Ca2SnSiO4IBr (P-1) was studied in DFT-HSE06, where its theoretical band gap equals 4.4 eV.

Within a thermal average over PBEsol's bands (fitted to HSE06's), trigonal P1 Si1 (P-3m1, No. 164) (carriers: holes) is found to have a holes' conductivity mass on HSE06's bands of 0.531 mₑ.

tetragonal Ge1 Nb1 Si3 Ta1(110) (P4mm, No. 99) was studied in DFT-r2SCAN, where its work function equals 4.1 eV.

Within optB86b-vdW, rhombohedral Se4 Sn1 Ta2 (R-3m, No. 166) is found to have a theoretical band gap of 0.0 eV.

monoclinic B3 Cu1 S4 (C2/m, No. 12) (temperature: 300) was studied in Boltzmann equation in PET-MAD, on a structure that the potential relaxed and DFT didn't, where its share of the lattice thermal conductivity that is tunnelling between modes at 300 K by the Boltzmann equation in a learned potential equals 11.59 %, its share of the heat-carrying phonons' scattering that is by four-phonon collisions at 300 K by the Boltzmann equation in a learned potential equals 11.5 %, its free path beyond which half of the heat is carried at 300 K by the Boltzmann equation in a learned potential equals 5.7 nm, its lattice thermal conductivity along a at 300 K by the Boltzmann equation in a learned potential equals 1.74 W/(m K), its lattice thermal conductivity along b at 300 K by the Boltzmann equation in a learned potential equals 5.44 W/(m K) and its lattice thermal conductivity along c at 300 K by the Boltzmann equation in a learned potential equals 2.28 W/(m K).

In2GaSiSe3 (P-3m1) was studied in r²SCAN with independent particles and HSE06's gap, at long wavelengths, where its long-wave birefringence by independent particles equals 0.140 and its long-wave refractive index by independent particles equals 2.85.

Within DFT-r2SCAN, cubic N4 Th3(321) (I-43d, No. 220) is found to have a surface energy of 1.4 J/m².

Within r²SCAN+rVV10, the (151) surface of Ga2Se3 (Cmc21) is found to have a surface energy of 0.6 J/m².

Within DFT-HSE06, monoclinic As2 Au1 Cu1 Te2 (Cc, No. 9) is found to have a theoretical least direct gap of 0.88 eV.

Within DFT-r2SCAN, NdCrMnB6 (Imm2) (remark: 4f moments left out) is found to have a net moment of 0.0 μB per atom.

monoclinic Hf1 O8 Te2 (P2_1, No. 4) (wavelength: 266, thickness: 1200, diameter: 40, bias: 3, gap: HSE06, bands: semilocal) was studied in a photodiode's simulation (drift-diffusion, with HSE06's gap and AMSET on r²SCAN's bands), where its photodiode bandwidth equals 7.82 GHz, its quantum efficiency at 266 nm equals 100 %, its bandwidth-efficiency product equals 7.82 GHz and its saturation current density equals 987.7 A/cm².

trigonal Cr1 Li1 O6 Se2(0001) (P3, No. 143) was studied in r²SCAN+U (remark: may be polar), where its surface energy equals 0.9 J/m².

hexagonal Se2 W1 (P6_3/mmc, No. 194) was studied in r²SCAN+rVV10, where its lattice thermal conductivity in its best direction at 300 K by the Boltzmann equation in r2SCAN equals 57.58 W/(m K).

Within r²SCAN+D4, hexagonal F1 Mo1 N1 (P6_3mc, No. 186) is found to have a volume of 12 Å³ per atom.

orthorhombic Co1 Mn1 Si4 (Cmce, No. 64) was studied in DFT-r2SCAN, where its scattering efficiency of the strongest Raman line above 50 cm⁻¹ equals 12812.1 10⁻⁹ per cm and steradian, its scattering efficiency of all the Raman lines above 50 cm⁻¹, longitudinal ones aside equals 85920.4 10⁻⁹ per cm and steradian, its share of the strongest Raman line in the spectrum's area equals 15 % and its highest vibration at Γ, without the longitudinal shift equals 519 cm⁻¹.

monoclinic Ba1 O4 W1 (P2_1/c, No. 14) (temperature: 300) was studied in Boltzmann equation in r²SCAN+U, where its mean lattice thermal conductivity at 300 K by the Boltzmann equation in r2SCAN+U equals 1.16 W/(m K), its lattice thermal conductivity in its worst direction at 300 K by the Boltzmann equation in r2SCAN+U equals 0.72 W/(m K), its ratio of the best direction's lattice thermal conductivity to the worst's at 300 K by the Boltzmann equation in r2SCAN+U equals 2.07, its mean width of the phonons, as a share of their frequency, in r2SCAN+U at 300 K equals 2.8 % and its share of the lattice thermal conductivity that is tunnelling between modes in r2SCAN+U at 300 K equals 32 %. Measurements on Ba1 O4 W1 (I41/a) find a thermal conductivity of 3 W/(m K) (single crystal, 298 K).

Within DFT-HSE06, tetragonal ordered In0.5Al0.5P (I-42d, No. 122) is found to have a theoretical band gap of 2.3 eV. Experimentally, In0.5Al0.5P (alloy, F-43m) has a smallest direct gap of 2.69 eV (film, 5 K).

Within DFT-HSE06, monoclinic O4 Se1 Si1 (P2_1/c, No. 14) is found to have a theoretical band gap of 5.8 eV.

rhombohedral Ba2 O6 Sb1 Zr1 (R3, No. 146) was studied in r²SCAN with independent particles and HSE06's gap, where its Abbe number equals 15.5, its spread of the onset of absorption between polarisations equals 0.00 eV, its electronic permittivity by independent particles equals 4.55, its limiting solar efficiency of a film 500 nm thick equals 2.2 % and its absorption coefficient at 589 nm equals 0.00 per μm.

cubic ordered Hf0.75Ti0.25Ru (Im-3m, No. 229) (spin-orbit: if heavy) was studied in the Boltzmann equation for a metal (r²SCAN, scaled by Ziman's formula, with PBEsol's spin-orbit correction), where its phonon-limited resistivity at 77 K by Ziman's formula in r2SCAN, with any correction for spin-orbit coupling equals 0.80 μΩ cm.

tetragonal Al5 Ta2 Zn1 (P4/mmm, No. 123) was studied in DFT-r2SCAN, where its volume equals 16 Å³ per atom.

α-Zr5Si4(113) was studied in DFT-r2SCAN, where its surface energy equals 2.0 J/m².

cubic Ba1 Ni2 P8(311) (Fm-3m, No. 225) (spin-restricted) was studied in DFT-r2SCAN (remark: perhaps lowered by a distortion), where its surface energy equals 0.3 J/m².

Within DFT-HSE06, rhombohedral O12 Sc6 Se1 (R-3, No. 148) is found to have a theoretical band gap of 4.8 eV.

monoclinic S2 Sc2 Se2 Te3 Y2 (P2/m, No. 10) was studied in DFT-r2SCAN, where its density equals 4.46 g/cm³, its energy above competing phases equals 95 meV/atom and its cohesive energy equals 4.82 eV/atom.

Within DFT-r2SCAN, tetragonal In1 N1 Th2 (P4/nmm, No. 129) is found to have a density of 9.53 g/cm³, a cohesive energy of 5.76 eV/atom and a states at Fermi level of 0.446 per eV per atom.

RbAu5 (P6/mmm) was studied in DFT-r2SCAN, where its bulk modulus equals 87 GPa.

Within r²SCAN+rVV10, trigonal Hg2 Mo1 S2 Se6 W3 (P-3m1, No. 164) is found to have a net moment of 0.0 μB per atom.

Within HSE06, on the structure from r²SCAN+rVV10, of the electrons alone, at long wavelengths, SiSe2 (I-42d) is found to have a birefringence in HSE06 of 0.019 and a refractive index in HSE06 of 2.410.

Within r²SCAN+rVV10, TaNi2TeSe (Pnma) is found to have a shear modulus of 27 GPa and a Young's modulus of 70 GPa.

Within GW (G0W0@r²SCAN), orthorhombic O4 P1 Rh1 (Cmcm, No. 63) (start: r²SCAN) is found to have a theoretical band gap of 2.7 eV.

tetragonal F2 Gd2 O4 Te1 Y2 (I4/mmm, No. 139) (U: 5, valence: 3) was studied in r²SCAN+U, with Gd³⁺ and U = 5 eV, where its band gap with the 4f electrons by r2SCAN+U equals 1.45 eV.